First-principles data

tetragonal LaZr₂Ru₂ (I4/mmm) by r²SCAN => volume 23 Å³/atom
CdZn3SSe3 (Cm) by Stillinger-Weber (force field) => volume 23 Å³/atom
Ag3Cu2NiIn2 (R3m), at 10 GPa by PET-OMAD-S (machine-learned potential) => volume 14 Å³/atom
tetragonal Zr₂PtCo₃Si₄ (P-4m2) by PBEsol => volume 14 Å³/atom
orthorhombic Ag₅Au₂SnSb (Imm2) by PBEsol => volume 19 Å³/atom
trigonal TiMo₂S₂Se₄ (P3m1), under uniaxial strain of -3% in the [1-100] direction by r²SCAN+D3(BJ) => volume 20 Å³/atom
InSnBi (Pnma) by PBEsol => volume 28 Å³/atom
tetragonal MnCo (P4/mmm) by MEAM (force field) (remark: not the ground state) => volume 11 Å³/atom
cubic VCo (Pm-3m), under uniaxial strain of +1.5% in the [111] direction by PBEsol => volume 12 Å³/atom
rhombohedral In₄NAs₂Sb (R3m) by r²SCAN => volume 27 Å³/atom
triclinic C₈Br₈O₂Te₂ (P-1) by HSE06+D3 => volume 25 Å³/atom
AlB3As4 (R3m), +3% uniaxial strain along [1-100] by PBEsol => volume 16 Å³/atom
monoclinic Sr₂Zn₂As₃ (C2/m), -3.6% equibiaxial strain in (001) by PET-OMAD-S (machine-learned potential) => volume 22 Å³/atom [expt.: unstrained Sr2Zn2As3 (C2/m): volume 23.86 Å³/atom (173 K, diffraction)]
monoclinic InGaAl₂P₂SbAs (Cm) by PET-OMat-S+D3(BJ) (machine-learned potential) => volume 24 Å³/atom
rhombohedral W₆Ni₇ (R-3m), +0.5% equibiaxial strain in (0001) by r²SCAN => volume 13 Å³/atom
trigonal Ga₄NSb₃ (P3m1) by PBEsol => volume 24 Å³/atom
triclinic C₁₃H₆S₁₂ (P-1) by rVV10 => volume 15 Å³/atom [expt.: volume 15.35 Å³/atom (150 K, diffraction)]
monoclinic Ba₂Ir₂Al₇In (P2/m) by MACE-MPA-0 (machine-learned potential) => volume 22 Å³/atom
orthorhombic LiO₂Cl (Cmcm) by vdW-DF2 => volume 15 Å³/atom [expt.: LiO2Cl (P42/ncm): volume 14.35 Å³/atom (293 K, diffraction)]
rutile WO2 (P42/mnm), at 1.5 GPa by r²SCAN => volume 11 Å³/atom [expt.: WO2 (P21/c) at ambient pressure: volume 11.09 Å³/atom (diffraction)]
orthorhombic TaNi₂B₄ (Immm) by r²SCAN => volume 9 Å³/atom
NiSiP2 (P-4m2), +0.5% biaxial strain in the (001) plane by PBEsol => volume 17 Å³/atom
orthorhombic RbAu₂PSe₄ (I222), +2.25% equibiaxial strain in (001) by r²SCAN+SOC => volume 31 Å³/atom
tetragonal Li₁₀SiP₂Se₁₂ (P4₂mc) by r²SCAN+D3(BJ) => volume 22 Å³/atom
tetragonal BaSrAu₄Sn₄ (P4mm) by BLYP => volume 29 Å³/atom
TiReTe4 (P-3m1) by rev-vdW-DF2 => volume 26 Å³/atom
InPtSi (Pnma) by TM => volume 17 Å³/atom
PuCo2Si2 (Fmmm), +2.25% uniaxial strain along [100] by PBEsol => volume 14 Å³/atom
orthorhombic Ga₂SiSe (Fdd2) by PBEsol => volume 23 Å³/atom
hexagonal MoNbGe₂ (P-6m2), at a pressure of 5 GPa by PBEsol => volume 17 Å³/atom
Sb2O3 (P63mc) by HSE06 => volume 14 Å³/atom [expt.: Sb2O3 (Fd-3m): volume 17.10 Å³/atom (diffraction)]
K2CaH4 (I4/mmm) by SevenNet-0 (machine-learned potential) => volume 20 Å³/atom